{"formula": "cubic ordered Al0.25In0.75P", "sg": "No. 221", "xc": "PBEsol", "volumetric mass density [g/cc]": 5.312, "average nearest-neighbor distance ⟨dNN⟩ [Å]": 2.685, "lattice parameter a [Å]": 5.370, "⟨d⟩ from the P site to its 6 NNs [Å]": 2.685}
{"formula": "tetragonal HgMgLi2Sb2", "sg": "No. 115", "xc": "SOGGA", "arithmetic mean of the Voigt and Reuss shear moduli [GPa]": 22.35, "modulus of elasticity (Hill average) [GPa]": 57.01, "elastic stiffness constant C11 [GPa]": 77.98, "elastic stiffness constant C12 [GPa]": 19.91, "elastic stiffness constant C13 [GPa]": 30.11}
{"formula": "Ga5As4P", "sg": "Imm2", "xc": "HSE06", "computed band-gap energy [eV]": 1.6, "experimental value": "Ga5As4P (alloy, F-43m): band gap 1.62 eV (300 K)"}
{"formula": "B19 TiAu", "sg": "Pmma", "case": "+1.5% biaxial strain in the (001) plane, other dimensions held", "xc": "HSE06", "lowest optical phonon frequency at Γ (imaginary shown as negative) [cm-1]": 70.76}
{"formula": "cubic ZnPdAuMg", "sg": "No. 216", "xc": "PBEsol", "remark": "without LO-TO splitting", "maximum zone-center phonon frequency (no LO-TO splitting) [cm-1]": 274}
{"formula": "L12 PtFe3", "sg": "No. 221", "case": "+1.5% biaxial strain in the (111) plane", "xc": "HSE06", "remark": "doubtful: the cells may be in different spin or electronic states, so their differences needn't come from the stated change", "lowest optical phonon frequency at Γ (imaginary shown as negative) [cm-1]": 157.2}
{"formula": "CaAgSeCl", "sg": "R-3m", "case": "+1.5% biaxial strain in the (0001) plane", "xc": "rVV10", "lowest optical phonon frequency at Γ (imaginary shown as negative) [cm-1]": 48.74}
{"formula": "tetragonal AgIr2Mg3", "sg": "No. 123", "xc": "r²SCAN", "bulk resistivity at room temperature [μΩ cm]": 6}
{"formula": "BiHAt2", "sg": "P63/mmc", "xc": "DD-RSH-CAM", "computed Eg^dir [eV]": 1.384}
{"formula": "trigonal CdLiKS2", "sg": "No. 156", "xc": "PBEsol", "lowest optical phonon frequency at Γ (imaginary shown as negative) [cm-1]": 79.67, "average ε∞": 4.638, "n∞ (orientational average)": 2.154}
{"formula": "VWS4", "sg": "Amm2", "case": "on the lattice of NbWS4", "xc": "r2SCAN+SOC", "density of electronic states g(E) within roughly 0.2 eV on either side of the Fermi level [states/eV per atom]": 0.232, "largest single-site spin moment (m_max) [μB]": 1.046, "maximum absolute m_orb over all atomic sites [μB]": 0.006}
{"formula": "BeO", "sg": "P42/mnm", "case": "-1% uniaxial strain along [001]", "xc": "Tersoff (force field)", "strain energy [meV/atom]": 1.175, "stress along the uniaxial loading direction (positive for tension) [GPa]": -4.732}
{"formula": "monoclinic Cu8NiCo", "sg": "No. 10", "xc": "HSE06", "V/N [Å3/atom]": 12}
{"formula": "tetragonal Ru4WSc3", "sg": "No. 123", "xc": "HSE06", "incompressibility [GPa]": 177}
{"formula": "MgCuZnCdSe4", "sg": "I-4", "case": "at 4 GPa", "xc": "GAM", "density of electronic states g(E) within roughly 0.2 eV on either side of the Fermi level [states/eV per atom]": 0.731}
{"formula": "cubic CoRhReSi", "sg": "No. 216", "case": "on the lattice of MnRhCoSi", "xc": "r2SCAN+rVV10", "total magnetic moment per atom [μB/atom]": 1.0}